First-principles data

## Co$_{4}$Rh (I4/m, tetragonal)
DFT (r2SCAN) results
volume: 11.6 Å³/atom

## Cu$_{3}$Co$_{4}$Ge$_{2}$ (P$\bar{3}$m1, trigonal)
DFT (r2SCAN) results
lattice constant a: 3.998 Å
lattice constant c: 7.452 Å
density: 9.200 g/cm³
mean distance to the nearest neighbour: 2.421 Å

## B$_{6}$Sb$_{5}$P (P31m, trigonal)
DFT-PBEsol results
Vickers hardness (empirical estimate): 14.68 GPa
longitudinal speed of sound in a polycrystal: 6.442 km/s
transverse speed of sound in a polycrystal: 4.063 km/s
elastic Debye temperature: 522.3 K

## SrAg2Se2 (R-3m)
SevenNet-0 (machine-learned potential) results
energy relative to the P-3m1 structure: 84.76 meV/atom

## KIn2 (Imma)
hybrid DFT (HSE06) results
lowest optical phonon at the zone centre (negative if imaginary): 54.97 cm⁻¹

## BaHgSe$_{2}$ (Amm2, orthorhombic), +2% axial strain along [100] at fixed cross-section
hybrid DFT (HSE06) results
calculated band gap: 1.88 eV
experimental value: unstrained BaHgSe2 (Pmc21): band gap = 1.56 eV (optical diffuse reflectance spectroscopy)

## ordered Mg$_{0.25}$Cd$_{0.25}$Hg$_{0.5}$S (I$\bar{4}$2m, tetragonal)
PET-OMAD-S (machine-learned potential) results
formation energy: -0.60 eV/atom

## CaMgRh2N2 (Fmmm)
HISS results
density of states within about 0.4 eV of the Fermi level: 0.297 states/eV per atom

## CaAgCuSi$_{2}$ (I$\bar{4}$m2, tetragonal), under 1.5 GPa
DFT (LDA) results
volume: 16.5 Å³/atom

## ScZr$_{3}$Ga$_{2}$ (P$\bar{4}$m2, tetragonal)
DFT (r2SCAN) results
resistivity from phonons at 300 K (in the basal plane): 48.66 μΩ cm
resistivity from phonons at 300 K (along c): 82.45 μΩ cm
electron-phonon coupling constant λ: 0.481
electrons' mean free path at 300 K: 3.816 nm

## Ti$_{3}$FeRh$_{2}$ (P4/mmm, tetragonal), lattice parameters set to Zr$_{3}$FeRh$_{2}$ values
PET-OMat-S (machine-learned potential) results
lowest optical phonon at the zone centre (negative if imaginary): 55.08 cm⁻¹

## PbAgBi (P6$_{3}$mc, hexagonal)
PET-OMAD-S (machine-learned potential) results
shear modulus (Hill average): 10.38 GPa
Young's modulus (Hill average): 29.02 GPa
elastic constant C11: 63.94 GPa
elastic constant C12: 51.09 GPa
elastic constant C13: 40.20 GPa
elastic constant C33: 47.77 GPa

## BaSrLa4Mg2O10 (I422)
DFT-PBEsol results
formation energy: -3.08 eV/atom

## SrAg$_{2}$GaAl (Imm2, orthorhombic)
hybrid DFT (HSE06) results
density of states within about 0.2 eV of the Fermi level: 0.312 states/eV per atom

## AgGaTe$_{2}$ (I$\bar{4}$2d, tetragonal)
DFT (r2SCAN) results
bulk modulus: 46 GPa
experimental value: bulk modulus = 35.7 GPa (chalcopyrite)

## LiLaRhSb (F-43m)
optB88-vdW results
shear modulus (Hill average): 38.04 GPa
Young's modulus (Hill average): 99.59 GPa
elastic constant C11: 137.8 GPa
elastic constant C12: 61.46 GPa
elastic constant C44: 37.96 GPa

## In$_{4}$N$_{3}$Sb (R3m, rhombohedral)
DFT-PBEsol results
density of states within about 0.2 eV of the Fermi level: 0.200 states/eV per atom

## Ba2HfTaO6 (Fm-3m)
r2SCAN+rVV10 results
volume: 14.0 Å³/atom

## InCdVBr$_{6}$ (P312, trigonal), lattice parameters set to InMnVBr$_{6}$ values
DFT-PBEsol results
lowest optical phonon at the zone centre (negative if imaginary): 17.27 cm⁻¹

## CuZnAs (P6$_{3}$mc, hexagonal), under biaxial strain of +1.6% in the (11$\bar{2}$0) plane
DFT (r2SCAN) results
volume: 18.1 Å³/atom

## ZrIrGe (P$\bar{6}$m2, hexagonal)
vdW-DF-cx results
density of states within about 0.2 eV of the Fermi level: 0.648 states/eV per atom
mean Fermi velocity: 4.409 10⁵ m/s

## V2Ni4AlGa5 (I4/mmm)
DFT-PBEsol results
volume: 12.4 Å³/atom

## Ba$_{2}$AlAsO$_{6}$ (Fm$\bar{3}$m, cubic)
DFT-PBEsol results
volume: 11.7 Å³/atom

## CSi$_{2}$ (P2/m, monoclinic)
hybrid DFT (HSE06) results
volume: 12.8 Å³/atom